First-principles data

With PBEsol, we obtain for MnFePd6 (space group P4/mmm) a volume of 14.1 Å³/atom.
Calculations on Cu2Al3 (space group No. 164) with PBE yield a volume of 15.0 Å³/atom.
With PBEsol, we obtain for Rb3TiF7 (space group No. 127) a volume of 17.4 Å³/atom. Experiment gives it a volume of 18.28 Å³/atom (diffraction).
Calculations on Pt2Ni3Ge2Si3 (space group P3m1) (at 6 GPa) with PET-OMat-S (machine-learned potential) yield a volume of 14.8 Å³/atom.
With PBE, we obtain for Ni2TeCS2 (space group No. 4) (+0.5% biaxial strain in the (001) plane) a volume of 16.0 Å³/atom.
With PET-OMat-S (machine-learned potential), we obtain for MnTe (space group Fm-3m) (at 3 GPa) a volume of 22.7 Å³/atom. In experiments on MnTe (P63/mmc) at ambient pressure, the volume is 26.62 Å³/atom (diffraction).
With MACE-MPA-0 (machine-learned potential), we obtain for CuIn2Se3Br (space group No. 1) (+1% uniaxial strain along [100]) a volume of 29.2 Å³/atom.
Calculations on Ga6P2AsSb3 (space group No. 6) (-1.6% biaxial strain in the (001) plane) with PET-MAD-S 1.6 (machine-learned potential) yield a volume of 24.2 Å³/atom.
With PBEsol, we obtain for Ta6O13 (space group C2/m) (+0.8% biaxial strain in the (001) plane) a volume of 13.3 Å³/atom.
With LDA, we obtain for B1 silicon carbide a volume of 8.1 Å³/atom. Experiment gives SiC (R3m) a volume of 10.33 Å³/atom (diffraction).
Calculations on NiAs-type MoN (space group P63/mmc) (-2.4% uniaxial strain along [0001]) with PET-MAD-S 1.6 (machine-learned potential) yield a volume of 9.9 Å³/atom. In the lab, unstrained MoN (P63mc) shows a volume of 10.01 Å³/atom (diffraction).
Calculations on ordered In0.5Al0.5P (space group No. 156) with MACE-MPA-0+D3(BJ) (machine-learned potential) yield a volume of 22.9 Å³/atom.
Calculations on Al2B2N3Sb (space group No. 38) with PBEsol yield a volume of 14.2 Å³/atom.
Calculations on NbRuO4 (space group Cmmm) (-1% biaxial strain in the (010) plane) with PET-MAD-S 1.6 (machine-learned potential) yield a volume of 11.0 Å³/atom.
With PBEsol, we obtain for erbium niobate (space group No. 119) (+1% biaxial strain in the (001) plane) a volume of 14.5 Å³/atom.
With PBEsol, we obtain for BaLaSi4 (space group No. 10) a volume of 22.7 Å³/atom.
Calculations on IrAgCu (space group No. 156) with PBEsol yield a volume of 14.0 Å³/atom.
With LDA, we obtain for SnSi2CGe2 (space group No. 156) (-1% biaxial strain in the (0001) plane) a volume of 18.4 Å³/atom.
Calculations on willemite-II silicon nitride (+3% uniaxial strain along [001]) with PBE+D3(BJ) yield a volume of 9.7 Å³/atom. Measurements on unstrained Si3N4 (P63/m) find a volume of 10.42 Å³/atom (diffraction).
Calculations on silver aluminium telluride (space group No. 38) with PBE+D3(BJ) yield a volume of 26.1 Å³/atom. As measured, AgAlTe2 (I-42d) has a volume of 29.31 Å³/atom (diffraction).
With SevenNet-l3i5 (machine-learned potential), we obtain for InSbSeTe2 (space group No. 44) (-1.2% biaxial strain in the (001) plane) a volume of 30.1 Å³/atom.
Calculations on ordered GaTe0.25Se0.75 (space group No. 156) (+1% uniaxial strain along [0001]) with SevenNet-0+D3(BJ) (machine-learned potential) yield a volume of 26.1 Å³/atom.
Calculations on ordered CdS0.5Se0.5 (space group No. 156) with PBE yield a volume of 28.3 Å³/atom.
Calculations on Cd2SeTe (space group P3m1) (-1.5% biaxial strain in the (0001) plane) with PET-MAD-S 1.6 (machine-learned potential) yield a volume of 31.5 Å³/atom.